First-principles data

Q: What does MACE-MPA-0 (machine-learned potential) give for SnGeO4 [Cmmm]?
A: The V/N is 11.1 Å³/atom.

Q: What does MACE-MPA-0 (machine-learned potential) give for chalcopyrite MgSnAs2?
A: The V/N is 28.4 Å³/atom.

Task: estimate the MACE-MPA-0 (machine-learned potential) result for ZnSnS2 [Pm].
Answer: V/N 24.2 Å³/atom

Task: estimate the PBE result for HoTb2FeSn2 [Pnma].
Answer: V/N 25.7 Å³/atom

Q: What does PBEsol give for TiGeSi [F222] (+3% uniaxial deformation along [100])?
A: The V/N is 15.0 Å³/atom.

Q: What does Tersoff (force field) give for SiO2 [P6322] ((11-20) biaxial strain, ε = -1.5%)?
A: The V/N is 16.2 Å³/atom.
As measured, unstrained SiO2 (P3221) has a volume of 12.57 Å³/atom (diffraction).

Q: What does PBE give for InGa2As3 [I-4m2] ((001) biaxial strain, ε = +1.2%)?
A: The V/N is 26.0 Å³/atom.

Task: estimate the PET-OMat-S (machine-learned potential) result for Sn2CSi5 [Cmm2] (under 2 GPa pressure).
Answer: V/N 20.3 Å³/atom